Crystal & Symmetry & Case & Theory & Remark & Result & experiment \\
\hline
GdAgS2 & R3m & - & MACE-MPA-0 (machine-learned potential) & - & elastic modulus C$_{44}$ 6.33 GPa; Poisson's ratio (Voigt–Reuss–Hill average) 0.393; longitudinal sound velocity v$_l$ (polycrystalline) 3.080 km s⁻¹; aggregate shear-wave velocity V$_S$ 1.294 km s⁻¹; Debye temperature (elastic) 146.0 K & - \\
ordered CdTe$_{0.25}$Se$_{0.75}$ & P$\bar{4}$3m & - & PBEsol & - & volume 29.7 A^3/atom & - \\
B31 nickel monosilicide & - & (1 0 0) facet, 5.1 Å thin film & WC & doubtful: it includes the strain energy of another functional's geometry & specific surface energy 2.38 J m⁻² & - \\
ordered Ge$_{0.125}$Si$_{0.875}$ & R3 & substitutional Sb on the Ge site, 1 of 4 replaced & r2SCAN & - & density of states within about 0.4 eV of the Fermi energy 0.152 states/eV per atom & - \\
ordered Sn$_{0.125}$Ge$_{0.625}$Si$_{0.25}$ & P3m1 & - & PBEsol & - & density of states within about 0.4 eV of the Fermi energy 0.090 states/eV per atom & - \\
PbTi$_3$O$_8$ & Cmmm & neutral vacancy on the O sublattice (next to 1 O, 1 Pb and 2 Ti), 24-atom cell, chemical potentials of the pure elements & PBE & doubtful: it includes the strain energy of another functional's geometry & E$_f$ 1.09 eV & - \\
MgSn$_5$O$_6$ & Pmm2 & - & HSEsol & - & theoretical band gap E$_g$ 0.45 eV & - \\
cubic iron disulfide & - & neutral Fe antisite on the S site, cell size N$_{atoms}$ = 24 & PBE & - & theoretical largest energy gap near the Fermi level 0.491 eV; theoretical HOMO-LUMO gap 0.491 eV & - \\
AgAuIn$_2$O$_4$ & P$\bar{6}$m2 & (11$\bar{2}$0) facet, 6.6 Å thin film & r2SCAN & doubtful: it includes the strain energy of another functional's geometry & specific surface energy 1.00 J m⁻² & - \\
ZnCr2S4 & I41/amd & - & PBE & - & lattice parameter a 7.097 Å; c 10.03 Å & a = 7.061, c = 9.971 Å (tetragonally distorted spinel, 9 K, synchrotron X-ray powder diffraction) \\
Zn$_6$Te$_5$Se & P31m & neutral vacancy on the Zn sublattice (site 3 of 3), cell size N$_{atoms}$ = 36 & r2SCAN & - & average outward displacement of the defect's nearest neighbors -0.128 Å; displacement d$_{max}$ of the most displaced host atom 0.152 Å & - \\
CuInSTe & R3m & (11$\bar{2}$0) facet, 8.4 Å thin film & rSCAN & - & ionization energy 5.03 eV & - \\